At the HSE06+D3(BJ) level, WTiSe<sub>3</sub>Te in P3m1 (ε<sub>biax</sub> = -1.5% in the (0001) plane) shows a DOS within ~0.4 eV of E<sub>F</sub> of 0.286 states/eV per atom, a strain energy of 5.972 meV/atom and a direction-averaged in-plane stress σ<sub>ip</sub> (positive for tension) of -2.854 GPa.
At the MS1 level, the vanadium chromium sulfide V<sub>2</sub>CrS<sub>6</sub> in P-31m shows a DOS within ~0.4 eV of E<sub>F</sub> of 0.433 states/eV per atom, a spin polarisation of the electronic states near the Fermi level of 83.70 % and a maximum atom-resolved spin moment of 2.679 μ_B.
According to HISS+SOC, Ga2AlN2Sb in Cm has a DOS within ~0.4 eV of E<sub>F</sub> of 0.142 states/eV per atom.
At the HSE06 level, the zirconium vanadium niobium nitride Zr<sub>3</sub>V<sub>2</sub>NbN<sub>6</sub> in P3m1 shows a DOS within ~0.4 eV of E<sub>F</sub> of 0.423 states/eV per atom.
According to SCAN+rVV10, the tin lead silicide SnPbSi<sub>2</sub> in R3m has a DOS within ~0.4 eV of E<sub>F</sub> of 0.201 states/eV per atom.
At the LAK level, Cu3SbSe4 in I-42m shows a DOS within ~0.4 eV of E<sub>F</sub> of 0.292 states/eV per atom.
According to r²SCAN, the cobalt boride Co<sub>2</sub>B in I4/mcm has a DOS within ~0.4 eV of E<sub>F</sub> of 0.647 states/eV per atom, a spin polarisation of the electronic states near the Fermi level of -60.08 %, a highest phonon frequency at q = 0 for the cell used in the calculation of 529.3 cm^-1 and a maximum atom-resolved spin moment of 1.437 μ_B. As measured, it has an ordered moment of 0.76 μB (tetragonal I4/mcm, for Co, magnetization).
At the HISS level, the lanthanum tin germanide La<sub>2</sub>SnGe in Pm shows a DOS within ~0.4 eV of E<sub>F</sub> of 0.563 states/eV per atom and a mixing enthalpy with respect to Cmcm LaSn and Cmcm LaGe of 21.20 meV/atom.